Calculated properties

PBE predicts that Hf2TiCN2 [I4mm] (remark: doubtful: it includes the strain energy of another functional's geometry) has a ΔE$_f$ of -1.4 eV per atom. PBEsol gives TaTiSi$_4$ [F222, No. 22] a ΔE$_f$ of -0.6 eV per atom. SevenNet-l3i5 (machine-learned potential) predicts that Hf$_3$Co$_3$GeSi$_2$ [P$\bar{6}$, No. 174] has a ΔE$_f$ of -0.8 eV per atom. rev-vdW-DF2 predicts that ordered Zr$_{0.5}$Hf$_{0.5}$S$_2$ [P3m1, No. 156] has a ΔE$_f$ of -1.7 eV per atom. PBEsol predicts that SnHgS$_2$ [R$\bar{3}$m, No. 166] has a ΔE$_f$ of -0.3 eV per atom. PBEsol gives Zr$_2$Ni$_8$AgGa [R3m, No. 160] (remark: doubtful: it includes the strain energy of another functional's geometry) a ΔE$_f$ of -0.4 eV per atom. PET-MAD-S 1.6+D3(BJ) (machine-learned potential) gives ordered InTe$_{0.25}$Se$_{0.375}$S$_{0.375}$ [P3m1, No. 156] a ΔE$_f$ of -0.6 eV per atom. LDA gives Re$_3$Co$_3$Pt$_2$ [P$\bar{6}$m2, No. 187] a ΔE$_f$ of 0.0 eV per atom. MACE-MPA-0 (machine-learned potential) gives Cd$_3$S$_2$Se [Cm, No. 8] a ΔE$_f$ of -0.6 eV per atom. PBEsol gives ordered Mg$_{0.75}$Zn$_{0.25}$O [Pm$\bar{3}$m, No. 221] a ΔE$_f$ of -2.4 eV per atom. PBEsol gives MnZnTe$_2$ [P$\bar{3}$m1, No. 164] a ΔE$_f$ of 0.0 eV per atom. PBE predicts that PrNiGe$_3$ [Cmmm, No. 65] has a ΔE$_f$ of -0.6 eV per atom. MACE-MPA-0 (machine-learned potential) gives TiC [P6$_3$mc, No. 186] a ΔE$_f$ of -0.5 eV per atom. Measurements on TiC (Fm-3m) find a formation enthalpy of -183.7 kJ/mol (298 K, composition close to stoichiometric). PBE predicts that ordered Zn$_{0.5}$Cd$_{0.5}$Te [P4/mmm, No. 123] has a ΔE$_f$ of -0.2 eV per atom. SCAN gives Zr$_2$NbHfSi$_4$ [Pm, No. 6] a ΔE$_f$ of -0.8 eV per atom. LDA predicts that Ta$_3$Cr$_3$C$_4$ [P3m1, No. 156] (remark: doubtful: it includes the strain energy of another functional's geometry) has a ΔE$_f$ of -0.2 eV per atom. PBE+D3(BJ) predicts that W$_2$MoReTe$_8$ [Pm, No. 6] has a ΔE$_f$ of -0.1 eV per atom. MACE-MPA-0 (machine-learned potential) gives NiAs-type MoN [P63/mmc] a ΔE$_f$ of -0.2 eV per atom. When MoN (phase not stated) is measured, the formation enthalpy is -17 kcal/mol. LDA gives ordered MoS$_{0.5}$Se$_{1.5}$ [P3m1, No. 156] a ΔE$_f$ of -0.8 eV per atom. r2SCAN predicts that Al$_2$O$_3$ [R3m, No. 160] (remark: doubtful: it includes the strain energy of another functional's geometry) has a ΔE$_f$ of -3.3 eV per atom. In experiments on Al2O3 (corundum, R-3c), the formation enthalpy is -1675 kJ/mol. PBE gives CdZnSnO$_4$ [Pmma, No. 51] a ΔE$_f$ of -1.4 eV per atom. LDA gives LaYNi$_2$Se$_6$ [P4/mmm, No. 123] (remark: doubtful: it includes the strain energy of another functional's geometry) a ΔE$_f$ of -0.8 eV per atom. r2SCAN predicts that HfZr$_3$C$_3$N [R3m, No. 160] has a ΔE$_f$ of -1.4 eV per atom. SevenNet-l3i5 (machine-learned potential) predicts that Mo2N [I41/amd] has a ΔE$_f$ of -0.3 eV per atom. As measured, Mo2N (I41/amd) has a formation enthalpy of -81.9 kJ/mol (at 298 K, by combustion calorimetry). rev-vdW-DF2 predicts that VMoSi$_4$ [F222, No. 22] (remark: doubtful: it includes the strain energy of another functional's geometry) has a ΔE$_f$ of -0.4 eV per atom. rev-vdW-DF2 gives BeMnAsCl [Cm, No. 8] a ΔE$_f$ of -0.4 eV per atom. LDA gives WCoGe$_2$Si$_2$ [P4/mmm, No. 123] (remark: doubtful: it includes the strain energy of another functional's geometry) a ΔE$_f$ of -0.1 eV per atom. PBEsol gives Cs3AuTe [P6_3/mmc] a ΔE$_f$ of -0.4 eV per atom. r²SCAN+rVV10 predicts that an ultrathin sheet of LiAlI$_4$ (remark: doubtful: it includes the strain energy of another functional's geometry) has a ΔE$_f$ of -1.1 eV per atom. r2SCAN gives ordered Rb$_2$S$_{0.5}$Te$_{0.5}$ [R$\bar{3}$m, No. 166] a ΔE$_f$ of -1.2 eV per atom. PBE gives AuSn8Sb [C222] a ΔE$_f$ of 0.0 eV per atom. vdW-DF predicts that Sr2HfRuO6 [I4/m] has a ΔE$_f$ of -2.9 eV per atom.